Computed values

Calculations on a neutral Zr vacancy (V_{Zr}) (site 1 of 4) in HfZr4C2N3 in Cm, monoclinic (30-atom supercell) with PBE yield a near-Fermi-level density of states (DOS, window half-width ≈ 0.4 eV) of 0.222 states/eV per atom. With PBEsol, we obtain for Pb substituting for Sb (Pb_{Sb}) in BaPtSb in P-6m2, hexagonal (1 of 8 replaced) a substitutional energy of 1.2 eV. Calculations on the (100) surface of In2AlP2Sb in Imm2 (4.2 Å film) with PBEsol yield an ionisation energy of 5.1 eV. With PBE, we obtain for Si substituting for I (Si_{I}) (site 4 of 4) in triclinic KIO3 (doped with 25% silicon) a calculated largest energy gap near the Fermi level of 3.166 eV and a calculated E_LUMO − E_HOMO of 0.000 eV. Experimentally, undoped KIO3 (P1) has an optical gap of 4.02 eV (single crystal, 298 K, optical absorption edge). With PBEsol, we obtain for Cd substituting for In (Cd_{In}) (11-fold site) in Ni2In3 in P-3m1, trigonal (1 of 18 replaced) a near-Fermi-level density of states (DOS, window half-width ≈ 0.4 eV) of 0.361 states/eV per atom. With r2SCAN, we obtain for a neutral Zn vacancy in B2 AuZn in Pm-3m (32-atom cell) a near-Fermi-level density of states (DOS, window half-width ≈ 0.4 eV) of 0.240 states/eV per atom. With PBE, we obtain for a neutral Mo vacancy (V_{Mo}) in W3Mo in Cmmm, orthorhombic (36-atom supercell) a near-Fermi-level density of states (DOS, window half-width ≈ 0.4 eV) of 0.533 states/eV per atom. With PBE+D3(BJ), we obtain for a freestanding sheet of NbW3S4Se4 in R3m, rhombohedral (1-layer slab) a cleavage energy of 0.6 J/m². Calculations on a freestanding sheet of hexagonal GaS (1-layer slab) with r2SCAN+D3(BJ) yield an effective mass of electrons of 0.56 m₀. Calculations on Ga4In4AsP3Sb4 in P3m1, trigonal with LDA (remark: doubtful: it includes the strain energy of another functional's geometry) yield an alloy formation enthalpy from the P3m1 parent compounds GaInAsSb and GaInPSb of 0.122 meV/atom. With MACE-MPA-0 (machine-learned potential), we obtain for Mn substituting for Ni in Ni3C in R-3c (1 in 24) a substitutional energy of -0.2 eV. Calculations on a neutral Ga vacancy (V_{Ga}) (next to 1 C and 3 O) in Ga2CO in P3m1, trigonal (36-atom supercell) with PBEsol yield a near-Fermi-level density of states (DOS, window half-width ≈ 0.4 eV) of 0.154 states/eV per atom. With rev-vdW-DF2, we obtain for ZrTaCN in P3m1, trigonal a near-Fermi-level density of states (DOS, window half-width ≈ 0.2 eV) of 0.217 states/eV per atom and a mean Fermi speed of 5.315 10⁵ m/s. Calculations on a freestanding sheet of Bi2SeS2 in Pm, monoclinic (1-layer slab) with PBE+D3(BJ) yield a mean distance to the closest neighbouring atom of 2.794 Å, an out-of-plane distance between the outermost atoms of 6.961 Å, a cell parameter a of 4.041 Å and a b-axis lattice constant of 6.995 Å. Calculations on the TaN(10-10) surface in P6_3/mmc, hexagonal (5.0 Å thick film) with PBEsol yield a mean distance to the closest neighbouring atom of 2.123 Å, a film thickness measured between the outermost atomic centers of 3.779 Å and a separation of the closest pair of atoms of 2.108 Å. Calculations on the Re3N(11-20) surface in P-6m2, hexagonal (8.4 Å thick film) with r2SCAN yield a near-Fermi-level density of states (DOS, window half-width ≈ 0.2 eV) of 0.573 states/eV per atom. With revPBE, we obtain for the C54-TiSi2(001) surface (12.7 Å thick film) a near-Fermi-level density of states (DOS, window half-width ≈ 0.2 eV) of 0.556 states/eV per atom. Calculations on Zr2TiSi3O12 in P2, monoclinic with MACE-MPA-0+D3(BJ) (machine-learned potential) yield a highest phonon frequency at q = 0 for the cell used in the calculation of 988.1 1/cm. With MACE-MPA-0 (machine-learned potential), we obtain for Ni substituting for Li (Ni_{Li}) in LiSrSbS3 in P2_1/c, monoclinic (1 of 4 replaced) a substitutional energy of 2.5 eV. With GLLB-SC, we obtain for the ordered chalcopyrite ZnSnP2(110) surface (7.9 Å thick film) a calculated band gap E_g of 1.5 eV. In the lab, ZnSnP2 (chalcopyrite, I-42d) shows a band gap of 1.45 eV (300 K, direct, undoped). Calculations on a freestanding sheet of GeSSe in P3m1, trigonal (1-layer slab) with revPBE+D3(BJ) (remark: doubtful) yield an electron affinity (EA) of 5.9 eV. Calculations on a freestanding sheet of rhombohedral Sb2Se3 (2L) with rev-vdW-DF2 yield an ionisation energy of 5.4 eV. Experimentally, Sb2Se3 (orthorhombic, Pbnm setting, Pnma) has an ionisation energy of 5.13 eV ((100) face, XPS valence band edge and secondary electron cut-off). With PET-MAD-S 1.6 (machine-learned potential), we obtain for the Si3CGe2(100) surface in Imm2, orthorhombic (5.5 Å thick film) a specific surface energy of 1.2 J/m². Calculations on Te substituting for S (Te_{S}) (site 4 of 4) in TaW2MoS8 in P-6m2, hexagonal (1 of 24 replaced) with PBE+D3(BJ) yield a cell parameter a of 3.197 Å, a c of 24.50 Å, an average nearest-neighbor distance at the 3-coordinate dopant site of 2.780 Å and an atomic volume change ΔΩ/Ω_0 of 2.110 %.